compound, space group, theory, result, measured
barium zinc oxysulfide (BaZnOS), No. 63, DFT-HSE06, a-axis length 3.963 Å; unit-cell edge length b 12.921 Å; c-axis lattice parameter 6.121 Å, "a = 3.962, b = 12.854, c = 6.117 Å (240 K, diffraction, on the paper's own axes)"
lanthanum copper oxysulfide (LaCuOS), No. 129, revTPSS, a-axis length 3.965 Å; c-axis lattice parameter 8.410 Å, "a = 3.994, c = 8.521 Å"